GdBi2O4I (P4/mmm): calculated and measured properties

### Lattice constant a
| source | value | notes |
|---|---|---|
| DFT (PBEsol) | 3.918 Å | calculated |
| expt. | 3.926 Å | powder, diffraction |

### Lattice constant c
| source | value | notes |
|---|---|---|
| DFT (PBEsol) | 9.508 Å | calculated |
| expt. | 9.578 Å | diffraction |

### Volume
| source | value | notes |
|---|---|---|
| r2SCAN meta-GGA | 18.79 Å³/atom | calculated |
| PET-OMat-S (machine-learned potential) | 19.25 Å³/atom | calculated |
| DFT (PBEsol) | 18.24 Å³/atom | calculated |
| r²SCAN+rVV10 | 18.44 Å³/atom | calculated |
| MACE-MPA-0 (machine-learned potential) | 19.08 Å³/atom | calculated |
| DFT (PBE) | 19.26 Å³/atom | calculated |
| expt. | 18.45 Å³/atom | diffraction |